ordered LiTa0.5Nb0.5O3 [R3] (R3 order with 100% unlike pairs) was studied in PBE, where its lattice parameter a equals 5.189 Å, its length of lattice vector c equals 13.96 Å, its crystallographic density D_x equals 5.874 g cm⁻³ and its mean nearest-neighbour (NN) spacing equals 1.940 Å. HSe [P41212] was studied in r2SCAN+D3(BJ), where its elastic modulus C13 equals 8.43 GPa, its elastic modulus C33 equals 17.04 GPa, its elastic modulus C44 equals 9.64 GPa and its Poisson's ratio from the Hill-averaged bulk and shear moduli equals 0.296. Within PBE, Hf2ZrTaO8 [Pmm2] is found to have a ΔE_f of -3.18 eV/atom. Experiment gives MgSiN2 (wurtzite-derived orthorhombic, Pna21) a highest zone-centre phonon of 1026 cm⁻¹ (powder, Raman). Within PET-OMat-S (machine-learned potential), MgSiN2 [R3m] (remark: without LO-TO splitting) is found to have a top zone-centre optical mode of 1019 cm⁻¹. Sc2AlN3 [P-3m1] (+1% uniaxial strain along [1-100]) was studied in MACE-MPA-0 (machine-learned potential), where its wavenumber of the lowest-lying optical phonon at the Brillouin zone centre (negative if imaginary) equals 172.2 cm⁻¹. Within RPBE, Sr2ZrSnO6 [Fm-3m] (on the lattice of Sr2TiSnO6) is found to have a calculated band gap of 5.06 eV. Within MACE-MPA-0 (machine-learned potential), Zr2NbAl9 [C2/m] (remark: without LO-TO splitting) is found to have a top zone-centre optical mode of 377 cm⁻¹. NiMn [P4/mmm] (+1.5% uniaxial strain along [001], other dimensions held) was studied in PBE (remark: doubtful), where its density of states within about 0.4 eV of the Fermi energy equals 0.935 states/eV per atom. ordered Hf0.25Zr0.75C [P4/mmm] (-1% biaxial strain in the (001) plane) was studied in PET-MAD-S 1.6 (machine-learned potential), where its elastic strain energy equals 4.276 meV/atom and its half-trace of the in-plane stress tensor (compression negative) equals -5.378 GPa. In experiments on SiC (F-43m), the smallest direct gap is 6.0 eV (cubic, 300 K). Within RPBE, 3C-SiC [F-43m] is found to have a calculated minimum direct band gap of 4.574 eV. PtNi3SiGe3 [Pm] was studied in SevenNet-0 (machine-learned potential), where its G_VRH equals 31.04 GPa and its E_Hill equals 86.65 GPa. GaTaO4 [Pmc21] was studied in MACE-MPA-0 (machine-learned potential), where its bulk modulus equals 79 GPa. Within r2SCAN, In2NSb [P4/mmm] is found to have a density of states within about 0.2 eV of the Fermi energy of 0.536 states/eV per atom and a Fermi-surface average of v_F of 5.360 10⁵ m/s. Within PBE+D3(BJ), Hf2S3Se [P3m1] is found to have a ΔE_f of -1.60 eV/atom. In2AlP3 [P3m1] was studied in LDA, where its bulk modulus equals 76 GPa. In experiments on unstrained HfV2 (Fd-3m), the volume is 16.80 Å³/atom (diffraction). C15 HfV2 [Fd-3m] (+1% biaxial strain in the (001) plane) was studied in PBEsol, where its cell volume per atom equals 15.7 Å³/atom. In experiments on unstrained CdCl2 (R-3m), the band gap is 6.4 eV (single crystal, near-normal-incidence reflectance). CdCl2 [R-3m] (+3% shear strain between [1-100] and [0001]) was studied in HSE06@PBE, where its calculated band gap equals 4.72 eV. Ga3Al2As4Sb [R3m] (+1.6% biaxial strain in the (0001) plane) was studied in GFN1-xTB (tight binding), where its elastic strain energy equals 4.344 meV/atom and its half-trace of the in-plane stress tensor (compression negative) equals 1.775 GPa. Within PBEsol, Mg3NCl3 [Pm-3m] is found to have a ΔE_f of -1.28 eV/atom. MoTiN2 [P4/mmm] was studied in PBEsol+SOC (remark: doubtful), where its density of states within about 0.2 eV of the Fermi energy equals 0.579 states/eV per atom. Experiment gives In2S3 (tetragonal defect spinel, I41/amd) a highest zone-centre phonon of 367 cm⁻¹ (Raman scattering). In2S3 [R-3m] was studied in r2SCAN+rVV10 (remark: without LO-TO splitting), where its top zone-centre optical mode equals 297 cm⁻¹. Experimentally, SiO2 (P3121) has a volume of 12.58 Å³/atom (diffraction). beta-cristobalite SiO2 [I-42d] was studied in PBE, where its cell volume per atom equals 15.6 Å³/atom. Within PET-OMat-S (machine-learned potential), ordered CsGe0.5Sn0.5I3 [P4/m] is found to have a ΔE_f of -1.01 eV/atom. K2Mg3Ga3 [R3m] was studied in PBEsol, where its cell volume per atom equals 22.9 Å³/atom.